r²SCAN predicts that SrBi₂HfS₆ (R3, rhombohedral) has a volume per atom of 26.4 Å3/atom.
MACE-MPA-0 (machine-learned potential) predicts that inverse perovskite Ba₃PbO (Pm3̄m, cubic) has a volume per atom of 33.9 Å3/atom. Measurements on it find a volume of 32.54 Å³/atom (diffraction).
PET-OMat-S (machine-learned potential) predicts that CuNiAl12 (R-3) has a volume per atom of 15.4 Å3/atom.
vdW-DF3-opt2 gives CdZnSi2As4 (I-4) a volume per atom of 23.1 Å3/atom.
GGA-PBEsol gives MnAlSi (P4/nmm) a volume per atom of 13.6 Å3/atom.
PET-OMat-S (machine-learned potential) gives Hg2Zn3S4Se (I-4m2) a volume per atom of 23.4 Å3/atom.
MACE-MPA-0 (machine-learned potential) predicts that YAgTeSe (P2/m, monoclinic) has a volume per atom of 27.2 Å3/atom.
PET-MAD-S 1.6 (machine-learned potential) predicts that Ca₄Ga₈SnGe₃ (I4/mmm, tetragonal) has a volume per atom of 20.5 Å3/atom.
PET-MAD-S 1.6 (machine-learned potential) gives Cd₂AgInS₄ (Cm, monoclinic) a volume per atom of 25.0 Å3/atom.
GGA-PBEsol predicts that Cu₂CrSnS₄ (P4̄2m, tetragonal) has a volume per atom of 19.6 Å3/atom.
SevenNet-0+D3(BJ) (machine-learned potential) predicts that Ca₂PbSnO₆ (P2₁/c, monoclinic) has a volume per atom of 13.2 Å3/atom.
r²SCAN predicts that LuScMn₄C₄ (F222, orthorhombic) has a volume per atom of 10.8 Å3/atom.
r²SCAN gives Y₂ZrC₃ (C2/m, monoclinic) a volume per atom of 15.2 Å3/atom.
MACE-MPA-0 (machine-learned potential) predicts that Na₄PtO₄ (I4/m, tetragonal) has a volume per atom of 13.9 Å3/atom.
GGA-PBEsol predicts that LaNi2SnP (P4/nmm) has a volume per atom of 17.5 Å3/atom.
MACE-MPA-0 (machine-learned potential) gives zinc germanium phosphide (C2, monoclinic) a volume per atom of 20.6 Å3/atom. Experimentally, ZnGeP2 (I-42d) has a volume of 20.05 Å³/atom (diffraction).